Crystal  Space group  Case  Method  Remark  top zone-centre optical mode [cm⁻¹]  experiment
monoclinic HgSnSeTe  Pm, no. 6  -  PET-OMat-S (machine-learned potential)  without LO-TO splitting  113  -
trigonal trimagnesium diantimonide (Mg3Sb2)  P-3m1, no. 164  -0.5% biaxial strain in the (11-20) plane  r²SCAN  without LO-TO splitting  253  -
tetragonal barium iron tantalate (Ba2FeTaO6)  P4/mmm, no. 123  -  PET-OMat-S (machine-learned potential)  not the ground state; without LO-TO splitting  689  -
monoclinic AgAu2Co  C2/m, no. 12  -  PET-OMat-S (machine-learned potential)  without LO-TO splitting  194  -
Pb2BiVO6  P4/mmm  -  MACE-MPA-0 (machine-learned potential)  not the ground state; without LO-TO splitting  679  -
AlSb  F-43m  -  RPBE  without LO-TO splitting  306  highest zone-centre phonon 319 cm⁻¹ (infrared reststrahlen reflectivity)
rutile titania  -  -1% biaxial strain in the (001) plane  GGA-PBEsol  without LO-TO splitting  815  unstrained TiO2 (rutile, P42/mnm): highest zone-centre phonon 826 cm⁻¹ (single crystal, B2g mode)
orthorhombic GaSBr  Pmmn, no. 59  -  LDA  without LO-TO splitting  347  -
In2GaSb2Bi  Cm  -  GGA-PBE  without LO-TO splitting  192  -
orthorhombic GeSi5  Imm2, no. 44  at 2 GPa  PET-OMat-S (machine-learned potential)  without LO-TO splitting  508  -
tetragonal NbHf3O8  P-4m2, no. 115  -  CHGNet 0.3.0 (machine-learned potential)  without LO-TO splitting  628  -
rhombohedral ordered Ge0.75Si0.25  R3m, no. 160  -3% biaxial strain in the (10-10) plane, other dimensions held  Tersoff (force field)  without LO-TO splitting  468  -
Y2CN  R-3m  -  PET-OMat-S (machine-learned potential)  without LO-TO splitting  493  -
tetragonal Pd2BaSb2  P4/mmm, no. 123  +2% biaxial strain in the (001) plane, other dimensions held  CHGNet 0.3.0 (machine-learned potential)  without LO-TO splitting  170  -
rhombohedral ordered Ga0.5Al0.5P  R3m, no. 160  on the lattice of GaAlAs2  SevenNet-0 (machine-learned potential)  without LO-TO splitting  332  -
rhombohedral ordered GaSe0.5S0.5  R3m, no. 160  -  MACE-MPA-0+D3(BJ) (machine-learned potential)  without LO-TO splitting  326  GaSe0.5S0.5 (alloy, layered hexagonal, P63/mmc): highest zone-centre phonon 340 cm⁻¹ (Raman spectroscopy)